How well do first-principles methods describe Ce3Te4 (I-43d)?

Lattice constant a. Calculations give 9.354 Å with DFT (PBEsol). Experiment gives 9.54 Å (cubic Th3P4 type, 300 K, powder XRD Rietveld).

Formation energy. Calculations give -1.36 eV/atom with DFT (PBEsol), -1.767 eV/atom with DFT (r2SCAN), -1.341 eV/atom with DFT (LDA) and -1.418 eV/atom with MACE-MPA-0 (machine-learned potential). Experiment gives -1140 kJ/mol, or -1.69 eV/atom (formation enthalpy, calorimetry).